At the MACE-MPA-0 (machine-learned potential) level, Ge2Sb2Se5 (No. 8) (+1.6% biaxial strain in the (010) plane) shows a total energy per atom referenced to zero strain of 10.25 meV/atom and an average in-plane stress (tensile positive) of 0.933 GPa.

According to SevenNet-0 (machine-learned potential), HfVN2 (No. 47) has a mean atomic volume of 11 Å³ per atom.

According to GGA-PBEsol, lanthanum indium oxide (No. 156) has a ΔEf of -2.5 eV atom⁻¹.

According to r²SCAN, TiMoCo3Al3 (No. 166) has a crystallographic density Dx of 6.193 g/cm^3, an average nearest-neighbor distance of 2.613 Å, a unit-cell edge length a of 5.462 Å, a cell length c of 12.50 Å and an average Mo-site bond length (12 nearest neighbors) of 2.672 Å.

According to r²SCAN, NaAlSi (No. 129) (remark: without LO-TO splitting) has a highest Γ-point phonon frequency of 414 cm⁻¹.

At the LDA level, CoPtPdMn (No. 47) (-0.8% uniaxial strain along [010]) shows a D(E) averaged from about 0.4 eV below to about 0.4 eV above EF of 1.227 states/eV per atom and a maximum site-projected spin moment of 3.347 μ_B.

At the vdW-DF level, ordered In0.75Ga0.25Te (No. 97) shows a mean atomic volume of 37 Å³ per atom.

At the GGA-PBE level, Sr2GaTaO6 (I4/m) (+1% biaxial strain in the (001) plane) (remark: doubtful) shows a direction-averaged hole mass mh (harmonic mean) of 1.520 mₑ.

According to LDA, Pt3SSe5 (No. 156) (+3% biaxial strain in the (0001) plane) has a D(E) averaged from about 0.2 eV below to about 0.2 eV above EF of 0.229 states/eV per atom, a total energy per atom referenced to zero strain of 17.27 meV/atom and an average in-plane stress (tensile positive) of 4.942 GPa.

According to GGA-PBEsol, ErGa2 (No. 191) has a calculated energy gap of 0.0 eV.

At the GGA-PBE level, CaZn2 (No. 194) shows a D(E) averaged from about 0.4 eV below to about 0.4 eV above EF of 0.486 states/eV per atom.

At the GGA-PBEsol level, ordered In0.5Ga0.5As0.5Sb0.5 (No. 6) (-3% biaxial strain in the (010) plane) shows a total energy per atom referenced to zero strain of 16.83 meV/atom and an average in-plane stress (tensile positive) of -3.154 GPa.

At the PBE+D3(BJ) level, diarsenic trioxide (No. 56) shows a crystallographic density Dx of 4.252 g/cm^3, an average nearest-neighbor distance of 1.858 Å, a unit-cell edge length a of 4.719 Å, a lattice constant b of 12.56 Å, a cell length c of 5.216 Å and an average As-site bond length (3 nearest neighbors) of 1.860 Å. When As2O3 (phase not stated) is measured, the density is 3.873 g/cm³ (273 K).

At the PET-OMAD-S (machine-learned potential) level, BAl5P6 (No. 8) shows a θD from the mean sound velocity of 545.5 K.

At the r2SCAN+D3(BJ) level, SiH (P-3m1) (-3% biaxial strain in the (0001) plane) shows a unit-cell edge length a of 3.745 Å, a crystallographic density Dx of 1.565 g/cm^3, an average nearest-neighbor distance of 1.486 Å, a smallest first-neighbour distance of hydrogen of 1.486 Å, a maximum first-shell bond length around hydrogen of 1.486 Å and an ε⊥ (normal to the (0001) plane) of 2.879 %. Measurements on unstrained SiH (P-3m1) find a = 3.83, c = 5.4 Å (diffraction).

At the PBE+D3(BJ) level, SrCdAsCl (No. 25) shows a mean atomic volume of 26 Å³ per atom.

At the rev-vdW-DF2 level, SnSb2Te4 (No. 166) (-0.8% biaxial strain in the (0001) plane) shows an ε⊥ (normal to the (0001) plane) of 0.972 %.

At the GGA-PBE level, L10 iron palladium (at 10 GPa) shows a D(E) averaged from about 0.2 eV below to about 0.2 eV above EF of 0.628 states/eV per atom, an average Fermi velocity of 4.773 10⁵ m/s, a spin polarisation in the vicinity of the Fermi level of -57.64 % and a maximum site-projected spin moment of 2.955 μ_B. As measured, FePd (P4/mmm) at ambient pressure has an ordered moment of 3.01 μB (for Fe, extrapolated from room temperature to 0 K, by neutron diffraction).

According to GGA-PBEsol, calcium monotelluride (No. 194) has a crystallographic density Dx of 3.606 g/cm^3, an average nearest-neighbor distance of 3.086 Å, a unit-cell edge length a of 5.346 Å, a cell length c of 6.241 Å and an average Ca-site bond length (4 nearest neighbors) of 3.095 Å. In experiments on CaTe (B1, Fm-3m), the density is 4.33 g/cm³.

According to r2SCAN+D3(BJ), CdZn2Se3 (No. 156) has a calculated lowest direct bandgap of 1.360 eV.

At the RPBE level, an ultrathin sheet of ordered BiSbSe0.5Te2.5 (+3% uniaxial strain along a shortest lattice vector) shows an ionisation energy of 5.2 eV.

At the GGA-PBEsol level, Hf2ZrNbO8 (No. 115) shows a mean atomic volume of 11 Å³ per atom.

At the GGA-PBEsol level, KSr2AsI2 (No. 187) shows a bulk modulus of 24 GPa.

At the HSE06@PBE level, ZrSe2 (Pbcn) shows a calculated lowest direct bandgap of 0.940 eV. Experimentally, ZrSe2 (P-3m1) has a smallest direct gap of 1.61 eV.